At the r²SCAN+D3(BJ) level, α-ZrNBr (-1.6% biaxial strain in the (001) plane) shows a harmonic mean of the directional hole effective masses of 0.817 m₀, a ΔE vs. the undeformed cell of 7.374 meV per atom and an avg. in-plane stress (+ = tension) of -3.393 GPa.
At the SevenNet-l3i5 (machine-learned potential) level, Ca2TiMoO6 (space group Fm-3m) (remark: without LO-TO splitting) shows a maximum zone-center phonon frequency (no LO-TO splitting) of 814 cm^-1.
According to GGA-PBEsol, GeSc2Te4 (space group I-4m2) has a V/N of 27.9 Å³/atom.
According to r²SCAN, C15 TaCo2 (space group Fd-3m) has a largest local magnetic moment (spin contribution) of 1.443 Bohr magnetons.
According to GW (G0W0@PBE), Cd2Ga2O5 (space group P-3m1) has a theoretical direct band gap of 1.618 eV.
At the GGA-PBEsol level, CsCl-type RuSi (+2% biaxial strain in the (001) plane) shows a lowest q = 0 optical phonon frequency ν_opt (minus sign if imaginary) of 213.6 cm^-1.
According to PET-OMat-S (machine-learned potential), NbMoAl10 (space group R-3) (remark: without LO-TO splitting) has a maximum zone-center phonon frequency (no LO-TO splitting) of 376 cm^-1.
According to r²SCAN, YCrO3 (space group Pnma) (+2% biaxial strain in the (100) plane, other dimensions held) (remark: not the ground state; doubtful) has an electron effective mass of 1.54 m₀.
According to Stillinger-Weber (force field), Cd3STe2 (space group Cm) (+1.2% biaxial strain in the (001) plane) has a ΔE vs. the undeformed cell of 2.477 meV per atom and an avg. in-plane stress (+ = tension) of 1.066 GPa.
At the r²SCAN level, YGaN2 (space group P4/mmm) shows an incompressibility of 170 GPa.
According to GGA-PBEsol, Ca3BiPAs2 (space group P-6m2) has a crystal density of 3.453 g/cm³, an average nearest-neighbor distance ⟨d_NN⟩ of 2.745 Å, a length of lattice vector a of 4.910 Å, a unit cell dimension c of 11.75 Å and a mean first-shell distance ⟨R⟩ for the Ca site of 2.811 Å.
According to GGA-PBEsol, HfTaTi2Si4 (space group Pmmm) (at 3 GPa) has a V/N of 14.9 Å³/atom.
At the LDA level, Sn2C (space group P-3m1) shows a theoretical energy band gap of 0.00 eV.
According to GGA-PBE, GeZrO3 (space group Pm-3m) has a ΔE_f of -2.06 eV per atom.
At the HSE03 level, CuBiF4 (space group R-3m) shows a theoretical energy band gap of 2.35 eV.
According to PET-OMAD-S (machine-learned potential), ordered Ba0.5Sr0.5TiO3 (space group I4mm) (+1.5% uniaxial strain along [100]) has a ΔE vs. the undeformed cell of 2.192 meV per atom and a uniaxial stress σ (positive in tension) of 3.826 GPa.
At the PET-OMAD-S (machine-learned potential) level, MgO (space group Pm-3n) shows a V/N of 14.6 Å³/atom. Experiment gives MgO (Fm-3m) a volume of 9.34 Å³/atom (diffraction).
At the GGA-PBEsol level, CuV2Se4 (space group Fd-3m) (on the lattice of CuCr2Se4) (remark: doubtful) shows a mean density of states in a window of roughly ±0.4 eV centred on E_F of 0.758 states/eV per atom and a near-E_F spin polarization of 77.14 %.
According to optB88-vdW, ordered SrZr0.5Ti0.5O3 (space group P4/mcc) (+3% biaxial strain in the (001) plane, other dimensions held) has a ΔE vs. the undeformed cell of 24.19 meV per atom and an avg. in-plane stress (+ = tension) of 9.233 GPa.
According to GGA-PBE, Ge2SSe3 (space group C2) has a shortest Ge–neighbor distance in the first coordination shell of 2.265 Å and a d_max from Ge to its first coordination shell of 2.401 Å.
At the GFN1-xTB (tight binding) level, Si6C (space group R3m) (-2.25% uniaxial strain along [11-20]) shows a theoretical energy band gap of 0.00 eV.
At the HSE06@PBE level, a sheet of W3MoS8 (-1% uniaxial strain in its plane, at right angles to a shortest lattice vector) shows a theoretical energy band gap of 2.41 eV.
According to GGA-PBE, a sheet of MnI2 has a theoretical energy band gap of 1.21 eV.
At the rigid-ion Morse (force field) level, hexagonal BaTiO3 (space group P63/mmc) (+1% uniaxial strain along [1-100]) (remark: without LO-TO splitting) shows a maximum zone-center phonon frequency (no LO-TO splitting) of 816 cm^-1. As measured, unstrained BaTiO3 (P4mm) has a highest zone-centre phonon of 519 cm⁻¹ (polycrystal, Raman).